Computed values

CrNiIrPt in #47
functional: PBEsol
volume: 12.9 Å^3/atom

TiNi5 in #65
functional: PBEsol
volume: 11.0 Å^3/atom

A15 Mo3Ir, pressure: 2.5 GPa
functional: PBEsol
volume: 14.9 Å^3/atom

CsCl-type KH in Pm-3m, -1.2% biaxial strain in the (001) plane
functional: r2SCAN+D4
volume: 18.3 Å^3/atom
measured: unstrained KH (Fm-3m): volume 23.15 Å³/atom (diffraction)

CdO in P63/m
functional: GAM
volume: 21.1 Å^3/atom
measured: CdO (Fm-3m): volume 12.94 Å³/atom (diffraction)

Fe5Ge in C2/m
functional: PBEsol
volume: 11.1 Å^3/atom

Cs3KPt2H4 in P-4m2
functional: PBEsol
volume: 27.7 Å^3/atom

Mg3ZnGa2Al3 in #189
functional: vdW-DF3-opt1
volume: 17.9 Å^3/atom

CsRbPdF4 in #47
functional: PBEsol
volume: 22.1 Å^3/atom

CaPtAu2 in #123
functional: r2SCAN+SOC
volume: 18.1 Å^3/atom

ZrNbPd2Ga2 in #6
functional: PBEsol
volume: 15.9 Å^3/atom

delta′-niobium nitride, biaxial ε∥ = +1%, (11-20) plane
functional: LDA
volume: 10.3 Å^3/atom
measured: unstrained NbN (P63/mmc): volume 10.55 Å³/atom (diffraction)

anti-ThCr2Si2-type Gd2BiO2, +1% uniaxial strain parallel to [001]
functional: MACE-MPA-0 (machine-learned potential)
volume: 21.3 Å^3/atom

Ca3MgTe4 in Pm-3m
functional: PET-OMAD-S (machine-learned potential)
volume: 29.9 Å^3/atom

Ni3Au2Bi in #187
functional: r²SCAN
volume: 16.8 Å^3/atom

Ru4AlGa3 in Im-3m
functional: LDA
volume: 13.0 Å^3/atom

In3Al4P7 in #160, +3.6% uniaxial strain parallel to [1-100]
functional: PET-OMAD-S (machine-learned potential)
volume: 22.8 Å^3/atom

In6PSb5 in C222, at 0.5 GPa
functional: HSE06
volume: 33.0 Å^3/atom

CoB (cobalt monoboride) in #62, biaxial ε∥ = +1.5%, (010) plane
functional: r2SCAN+rVV10
volume: 7.6 Å^3/atom
measured: unstrained CoB (Pnma): volume 7.86 Å³/atom (diffraction)

V2W2CN3 in #25
functional: r²SCAN
volume: 9.5 Å^3/atom

SO3 (sulfur trioxide) in #14, biaxial ε∥ = +3%, (010) plane
functional: HSE06+D3(BJ)
volume: 14.1 Å^3/atom
measured: unstrained SO3 (P21/c): volume 13.78 Å³/atom (diffraction)

Cs2Pb2Cl5Br in Amm2
functional: PBEsol
volume: 35.4 Å^3/atom

TaWSe2Te2 in #156, biaxial ε∥ = +1%, (0001) plane
functional: r2SCAN+rVV10
volume: 24.3 Å^3/atom

HfNi6Sn in P4/mmm
functional: PBEsol
volume: 12.4 Å^3/atom